1. ordered AlP0.8Sb0.2 [I-4, no. 82], neutral P interstitial, 40-atom supercell: PBEsol (remark: doubtful) calculated widest DOS gap near the Fermi level EF 0.207 eV
2. Cd5S2Se2Te [P1]: HSEsol calculated widest DOS gap near the Fermi level EF 1.115 eV, calculated gap between the highest occupied and lowest unoccupied levels 1.115 eV
3. ordered Ga0.75Al0.25As [R3m, no. 160]: PBEsol calculated widest DOS gap near the Fermi level EF 0.606 eV, calculated gap between the highest occupied and lowest unoccupied levels 0.606 eV [experimental value: Ga0.75Al0.25As (alloy, F-43m): band gap = 1.81 eV (film, 300 K, direct, reflectivity)]
4. Hf3ZrS7Se [P3m1]: r2SCAN+D3(BJ) calculated widest DOS gap near the Fermi level EF 0.789 eV, calculated gap between the highest occupied and lowest unoccupied levels 0.789 eV
5. SnSSe [P6_3mc, no. 186], Ga-on-Sn substitution, substitution level 1/8: HSE06+D3(BJ) (remark: doubtful: the cells may be in different spin or electronic states, so their differences needn't come from the stated change) calculated widest DOS gap near the Fermi level EF 0.778 eV [experimental value: SnSSe (alloy, P-3m1): band gap = 1.59 eV (nanostructure, diffuse reflectance)]
6. thortveitite-type Sc2Si2O7, Sb-on-Sc substitution, 25% Sb-doped: HSE06 calculated widest DOS gap near the Fermi level EF 4.421 eV, calculated gap between the highest occupied and lowest unoccupied levels 4.421 eV
7. SnCl2 [C2/m, no. 12], neutral Cu interstitial, 27-atom supercell: HSE06 calculated widest DOS gap near the Fermi level EF 1.071 eV, total spin moment per cell 1 μ_B, largest on-site spin moment 0.186 μ_B [experimental value: undoped SnCl2 (Pnma): band gap = 3.9 eV]
8. Ba3SiO5 [I4/mcm, no. 140], Co-on-Si substitution, substitution level 1/4: HSE06 (remark: doubtful) calculated widest DOS gap near the Fermi level EF 2.229 eV
9. gamma-Y2Si2O7, Cd-on-Y substitution, substitution level 1/8: DD-r2SCANH calculated widest DOS gap near the Fermi level EF 5.694 eV, calculated gap between the highest occupied and lowest unoccupied levels 1.862 eV, total spin moment per cell 1 μ_B, largest on-site spin moment 0.579 μ_B
10. MgZn3O4 [Cmmm], neutral O vacancy (next to 1 Mg and 5 Zn), 32-atom cell: HSE06 calculated widest DOS gap near the Fermi level EF 2.180 eV, calculated gap between the highest occupied and lowest unoccupied levels 2.180 eV [experimental value: Mg0.25Zn0.75O (alloy, wurtzite, P63mc): band gap = 3.8 eV (film, 300 K, optical absorption)]
11. FrRb2Ag3Sb2 [R-3m, no. 166], neutral Fr antisite on the Rb site, 32-atom supercell: CAM-B3LYP calculated widest DOS gap near the Fermi level EF 4.239 eV, calculated gap between the highest occupied and lowest unoccupied levels 4.239 eV
12. delafossite ScCuO2 [R-3m, no. 166], In-on-Sc substitution, 25% In-doped: HSE06 calculated widest DOS gap near the Fermi level EF 3.215 eV, calculated gap between the highest occupied and lowest unoccupied levels 3.215 eV [experimental value: undoped ScCuO2 (3-layer polytype, R-3m): optical gap = 3.88 eV (powder, UV-vis absorption spectra)]
13. Fe2TiO5 [C2/c]: PBE0-1/3 calculated widest DOS gap near the Fermi level EF 5.312 eV, calculated gap between the highest occupied and lowest unoccupied levels 5.312 eV, largest on-site spin moment 4.113 μ_B [experimental value: Fe2TiO5 (Cmcm): band gap = 2.2 eV]
14. KGeH3 [Pmn2_1, no. 31], neutral K-site vacancy, 40-atom supercell: HSE06 calculated widest DOS gap near the Fermi level EF 3.002 eV, calculated gap between the highest occupied and lowest unoccupied levels 0.000 eV
15. Mg4SnSiO8 [C2/m, no. 12], neutral Sn antisite on the Mg site (4-fold site), 28-atom supercell: DD-RSH-CAM+SOC calculated widest DOS gap near the Fermi level EF 4.285 eV, calculated gap between the highest occupied and lowest unoccupied levels 4.285 eV
16. BeCdGe2As4 [I-4], neutral Li interstitial, 32-atom cell: r2SCAN calculated widest DOS gap near the Fermi level EF 0.466 eV, calculated gap between the highest occupied and lowest unoccupied levels 0.000 eV